Computed values

## CrIr2Pd (11-20) in R-3m, 6.7 Å film
HSE06 hybrid DFT results
computed E_gap: 0.0 eV

## FeCo3 (11-20) in R-3m, 6.2 Å film
HSE06 hybrid DFT results
computed E_gap: 0.0 eV

## BaMgBiF (100) in P4/nmm, 9.3 Å film
HISS+SOC results
computed E_gap: 1.1 eV
measured: bulk BaMgBiF (LaOAgS-type (1111) tetragonal, P4/nmm): band gap = 0.9 eV (powder, diffuse reflectance)

## Ti2ZnSn in I4/mmm
rev-vdW-DF2 results
computed E_gap: 0.0 eV